In4Ga2P5As (Pm), +2% biaxial strain in the (100) plane
functional: PBE
lattice constant a: 5.731 Å
lattice parameter b: 4.207 Å
unit-cell parameter c: 12.66 Å
calculated density: 4.506 g/cm³
average nearest-neighbor distance: 2.500 Å
shortest In nearest-neighbour distance: 2.568 Å

Mo2W (Fmmm)
functional: PBE
lattice constant a: 3.169 Å
lattice parameter b: 4.481 Å
unit-cell parameter c: 13.46 Å
calculated density: 13.06 g/cm³
average nearest-neighbor distance: 2.742 Å

CoErPb (P6_3mc)
functional: PBE
lattice constant a: 9.094 Å
unit-cell parameter c: 6.949 Å

Bi2GaInO6 (P-6m2)
functional: PBEsol
lattice constant a: 3.675 Å
unit-cell parameter c: 12.27 Å
calculated density: 8.082 g/cm³
average nearest-neighbor distance: 2.092 Å
shortest In nearest-neighbour distance: 2.121 Å
longest In–neighbour distance in the first coordination sphere: 2.122 Å

oldhamite (CaS), at 3 GPa
functional: r2SCAN
lattice constant a: 5.620 Å
calculated density: 2.699 g/cm³
average nearest-neighbor distance: 2.810 Å
shortest Ca nearest-neighbour distance: 2.810 Å
longest Ca–neighbour distance in the first coordination sphere: 2.810 Å
ΔV/V0: -4.358 %
observed: CaS (Fm-3m) at ambient pressure: a = 5.69 Å (powder, X-ray diffraction); CaS (oldhamite, Fm-3m) at ambient pressure: density 2.58 g/cm³ (298 K)

CHf5N4 (R-3m), +3% biaxial strain in the (0001) plane
functional: PBE
lattice constant a: 3.321 Å
unit-cell parameter c: 38.64 Å
calculated density: 12.96 g/cm³
average nearest-neighbor distance: 2.296 Å
shortest Hf nearest-neighbour distance: 2.288 Å
longest Hf–neighbour distance in the first coordination sphere: 2.356 Å

Fe2PSi (Pmc2_1), spins ferromagnetic
functional: PBE
lattice constant a: 2.948 Å
lattice parameter b: 5.912 Å
unit-cell parameter c: 5.275 Å
calculated density: 6.167 g/cm³
average nearest-neighbor distance: 2.253 Å

ZrSiO4 (P2/c), at 8 GPa
functional: PBEsol
lattice constant a: 5.431 Å
lattice parameter b: 5.341 Å
unit-cell parameter c: 5.164 Å
calculated density: 4.723 g/cm³
average nearest-neighbor distance: 1.804 Å
⟨d⟩ from the Zr site to its 6 NNs: 2.054 Å
observed: ZrSiO4 (zircon, I41/amd) at ambient pressure: density 4.65 g/cm³ (specific gravity)

CSnZr2 MAX phase (P6_3/mmc), +0.75% biaxial strain in the (0001) plane
functional: r2SCAN
lattice constant a: 3.405 Å
unit-cell parameter c: 14.56 Å
calculated density: 7.115 g/cm³
average nearest-neighbor distance: 2.518 Å
shortest C nearest-neighbour distance: 2.323 Å
longest C–neighbour distance in the first coordination sphere: 2.323 Å
observed: unstrained CSnZr2 (MAX phase, P63/mmc): a = 3.35, c = 14.57 Å; unstrained CSnZr2 (P63/mmc): density 7.2 g/cm³ (theoretical density from lattice parameters)

CuGaSe2 (Pmn2_1), +1% biaxial strain in the (100) plane
functional: LDA
lattice constant a: 3.907 Å
lattice parameter b: 7.876 Å
unit-cell parameter c: 5.565 Å
calculated density: 5.648 g/cm³
average nearest-neighbor distance: 2.359 Å
shortest Ga nearest-neighbour distance: 2.348 Å
observed: unstrained CuGaSe2 (chalcopyrite, I-42d): density 5.56 g/cm³

Hg2SeTe4Zn3 (Imm2)
functional: LDA
lattice constant a: 4.311 Å
lattice parameter b: 4.327 Å
unit-cell parameter c: 30.53 Å
calculated density: 6.920 g/cm³
average nearest-neighbor distance: 2.617 Å

Al3InN4 (P-43m), at 3 GPa
functional: PBE
lattice constant a: 4.532 Å
calculated density: 4.490 g/cm³
average nearest-neighbor distance: 1.942 Å
shortest In nearest-neighbour distance: 2.118 Å
longest In–neighbour distance in the first coordination sphere: 2.118 Å
ΔV/V0: -1.660 %